r2SCAN+D3(BJ) run on Bi2ScAlO6 in R3, +1.5% biaxial strain in the (0001) plane, other dimensions held finished: static permittivity = 40.3
mBEEF run on Ge1 Li2 Pb1 S4 in I4̄2m (remark: doubtful: it relaxed to a cell whose proportions differ from the given one's by over 8%) finished: volume = 21.3 Å³/atom
DFT-r2SCAN run on Mg4ZnCdS6 in C2/m, at 15 GPa finished: volume = 15.6 Å³/atom
rVV10 run on BiAs3S6 in Pmc21 finished: hole mass (harmonic mean over directions) = 1.132 m_e, highest zone-centre vibration of the computed cell = 346.4 cm⁻¹
r2SCAN+SOC run on Ti1 V5 in P3̄m1 finished: volume = 13.8 Å³/atom
TPSSh run on Al2 As1 In1 P2 in Cm finished: calculated smallest direct gap = 2.279 eV
DFT-PBEsol run on Ba3 O9 Sn2 Ti1 in P3̄m1 finished: bulk modulus = 161 GPa
PET-OMAD-S (machine-learned potential) run on Ba1 Na1 P1 in P6̄2m finished: volume = 27.7 Å³/atom; vs experiment: volume = 28.37 Å³/atom (diffraction)
DFT-r2SCAN run on ordered Mg₀.₂Cd₀.₄Zn₀.₄O in R3m finished: calculated smallest direct gap = 0.693 eV
DFT-PBEsol run on Ba1 Ga5 in P6/mmm finished: lowest optical phonon at the zone centre (negative if imaginary) = 61.79 cm⁻¹, resistivity from phonons at 300 K (in the basal plane) = 28.27 μΩ cm, resistivity from phonons at 300 K (along c) = 134.3 μΩ cm, electron-phonon coupling constant λ = 1.362, electrons' mean free path at 300 K = 3.266 nm
DFT-r2SCAN run on Mn2 Ni3 Ru1 Sc2 in Fmmm finished: energy of formation = -0.39 eV/atom
DFT-HSE06 run on ordered Be₂ZnS₁.₅Se₁.₅ in P3m1 finished: mean electron mass = 0.43 m_e
DFT-r2SCAN run on Ba1 O6 Ta2 in P3̄1m, under biaxial strain of -1.5% in the (112̄0) plane finished: volume = 15.4 Å³/atom
DFT-r2SCAN run on Au1 Pt2 Zn1 in Pmm2, with the lattice vectors of Pt₂CuZn finished: mean distance to the nearest neighbour = 2.621 Å, mean distance from the Au site to its 12 nearest neighbours = 2.715 Å
DFT-r2SCAN run on ordered Sc₀.₄In₀.₂Ga₀.₄N in C2/m finished: density = 6.317 g/cm³, mean distance to the nearest neighbour = 2.155 Å, lattice constant a = 10.29 Å, lattice constant b = 3.152 Å, lattice constant c = 7.690 Å, β of the conventional cell = 119.2 °
DFT-HSE06 run on NaAgHgGeSSe3 in P1, +2% biaxial strain in the (010) plane finished: volume = 27.2 Å³/atom
DFT-PBEsol run on Mo1 Rh1 V2 in Fm3̄m finished: Drude plasma energy (mean over directions) = 4.935 eV, resistivity times mean free path, ρλ (mean over directions) = 6.896 10⁻¹⁶ Ω m², Poisson's ratio (Hill average) = 0.324, longitudinal speed of sound in a polycrystal = 6.464 km/s, transverse speed of sound in a polycrystal = 3.300 km/s, elastic Debye temperature = 461.4 K
rVV10 run on Co3NCl2I in Pm (remark: doubtful; without LO-TO splitting) finished: top optical phonon = 628 cm-1
B3PW91 run on Ba2ScSbO6 in Fm-3m finished: volume = 13.9 Å³/atom
DFT-HSE06 run on O6 Pb1 Ru1 Te1 in P312, under biaxial strain of +2% in the (0001) plane finished: lattice constant a = 5.339 Å, lattice constant c = 5.304 Å, density = 6.746 g/cm³, mean distance to the nearest neighbour = 2.024 Å, shortest distance from Te to its first shell of neighbours = 1.946 Å, longest distance from Te to its first shell of neighbours = 1.946 Å
HISS run on Cu1 Ni2 in P3̄m1 finished: net moment = 0.72 μB/atom
DFT-r2SCAN run on Al2 Ga1 Zr1 in I4/mmm, under 10 GPa finished: change in volume = -7.448 %
DFT-r2SCAN run on Fe1 Ga2 Te4 in P4̄2m (remark: not the ground state) finished: volume = 30.7 Å³/atom
DFT-r2SCAN run on Ba2 Cu3 Ga1 in Pmm2 finished: energy of formation = -0.09 eV/atom
DFT (LDA) run on As1 P2 Rb1 Zn4 in P4/mmm finished: energy of formation = -0.27 eV/atom
DFT (LDA) run on Cu1 Ga1 Zr6 in Pm3̄ finished: density of states within about 0.2 eV of the Fermi level = 0.908 states/eV per atom
DFT-PBEsol run on ordered Sc₀.₂₅Ga₀.₂₅Al₀.₅N in Cmmm (remark: without LO-TO splitting) finished: top optical phonon = 734 cm-1
DFT-HSE06 run on ordered Ba₀.₅Sr₀.₅AgGa in P3̄m1 finished: bulk modulus = 34 GPa
WC run on Al1 Mg1 Ni2 in P4/mmm finished: calculated band gap = 0.00 eV
mBEEF run on C1 Ge1 Si2 in R3m (remark: doubtful: it includes the strain energy of another functional's geometry) finished: energy of formation = 0.32 eV/atom
BEEF-vdW run on La2 Rh1 in Pnnm finished: volume = 33.4 Å³/atom
DFT-r2SCAN run on Bi1 Hg1 O1 Te1 in C2 (remark: doubtful: the gap is so narrow that the bands may be inverted) finished: mean electron mass = 0.34 m_e